Within RPBE, ordered Hf0.5Ti0.5O2 [I-4m2] is found to have a V/N of 13.2 Å³/atom.
ordered AlP0.8As0.2 [I-4] was studied in PET-OMat-S (machine-learned potential), where its V/N equals 21.4 Å³/atom.
MnAlO3 [P-1] was studied in DFT (PBEsol), where its largest on-site spin moment equals 3.459 Bohr magnetons.
α-AlLiO2 [R-3m] ((0001)-plane biaxial strain: +0.5%) was studied in HSE06@PBE, where its theoretical min. direct gap equals 8.315 eV.
BaHScSi [P-6m2] was studied in DFT (PBEsol), where its V/N equals 21.8 Å³/atom.
Within DFT (PBEsol), AsGa2InP2 [Imm2] (under uniaxial strain of -2.4% in the [100] direction) is found to have a theoretical min. direct gap of 0.579 eV.
Ag4C2F3N3 [P-62m] was studied in PBE+D3(BJ), where its ΔHf equals 0.41 eV per atom.
Ni4MnAg3 [I4/mmm] was studied in DFT (PBE), where its density equals 9.236 g/cc, its ⟨dNN⟩ equals 2.665 Å, its lattice parameter a equals 5.502 Å, its c-axis lattice parameter equals 7.286 Å and its average nearest-neighbor distance at the 12-coordinate Ag site equals 2.693 Å.
A freestanding sheet of ordered W0.5Mo0.5S2 was studied in HSE06 hybrid DFT, where its E_vac − E_VBM equals 6.34 eV.
Hg7SSe6 [Imm2] was studied in PBE0, where its theoretical min. direct gap equals 0.234 eV.
Fe5Ni3Pt2 [P2/m] was studied in DFT (PBEsol), where its lattice parameter a equals 6.260 Å, its cell length b equals 2.587 Å, its c-axis lattice parameter equals 7.638 Å, its density equals 11.79 g/cc, its ⟨dNN⟩ equals 2.484 Å and its β (conventional cell) equals 105.7 deg.
Within PET-MAD-S 1.6 (machine-learned potential), CNNbTi [Cm] ((001)-plane biaxial strain: -1.5%) is found to have a V/N of 10.3 Å³/atom.
BMnO3 [R-3c] was studied in DFT (PBE), where its D(E) averaged from about 0.2 eV below to about 0.2 eV above EF equals 0.256 states/eV per atom, its spin polarization around the Fermi energy equals 100 % and its largest on-site spin moment equals 3.775 Bohr magnetons.
Within LDA+U, a freestanding sheet of Br6Cd2Sn is found to have an E_vac − E_VBM of 6.70 eV.
Within HSE06@PBE, InN2Y [P4/nmm] (+1.5% (001) biaxial strain, out-of-plane dimension fixed) is found to have a theoretical min. direct gap of 1.773 eV.
Measurements on Nb (Im-3m) find a shear modulus of 37.5 GPa (bcc, polycrystal, 298 K), a Young's modulus of 110 GPa (bcc, 294 K), a C11 of 246 GPa (single crystal, 298 K, adiabatic), a C12 of 135 GPa (single crystal, 300 K), a C44 of 29 GPa (bcc) and a Poisson's ratio of 0.4 (polycrystal, 295 K). Nb was studied in PET-MAD-S 1.6 (machine-learned potential), where its GH equals 7.86 GPa, its polycrystalline Young's modulus (Hill) equals 23.01 GPa, its elastic stiffness constant C11 equals 142.6 GPa, its elastic stiffness constant C12 equals 88.74 GPa, its elastic stiffness constant C44 equals 2.27 GPa and its polycrystalline Poisson's ratio ν (Hill average) equals 0.464.
Within r2SCAN meta-GGA, CrPtTe4 [P2/m] is found to have a net spin moment of 0.46 μB/atom.
Within PBE+D3(BJ), ordered HfS1.2Se0.8 [Cm] ((001)-plane biaxial strain: -1%) is found to have a longest center-to-vertex distance in the Hf coordination polyhedron of 2.665 Å and a lattice strain perpendicular to the (001) planes of 0.386 %.
Within DFT-LDA, ReS4Ti [P-6m2] (P = 2 GPa) is found to have a D(E) averaged from about 0.2 eV below to about 0.2 eV above EF of 0.759 states/eV per atom.
Within DFT (PBE), AlBiO3 [R32] is found to have a ΔHf of -1.84 eV per atom.
When Cs3Sb2Br9 (P-3m1) is measured, the optical gap is 2.3 eV (powder). Within HSE06@PBE, trigonal Cs3Sb2Br9 [P-3m1] is found to have a theoretical bandgap energy of 2.60 eV.
Ga2AlAs3 [I-4m2] was studied in AM05, where its hole effective mass mh* harmonically averaged over directions equals 0.129 m₀, its GH equals 42.35 GPa, its polycrystalline Young's modulus (Hill) equals 105.3 GPa, its polycrystalline Poisson's ratio ν (Hill average) equals 0.243 and its empirically estimated Vickers hardness equals 6.395 GPa.
Al5Co4Ni [P4/m] was studied in MEAM (force field), where its elastic stiffness constant C11 equals 267.1 GPa, its elastic stiffness constant C12 equals 94.26 GPa, its elastic stiffness constant C13 equals 122.7 GPa, its elastic stiffness constant C33 equals 233.5 GPa and its elastic stiffness constant C44 equals 136.8 GPa.
Within r2SCAN+D3(BJ), InSb3SeTe5 [Cm] is found to have a theoretical bandgap energy of 0.00 eV.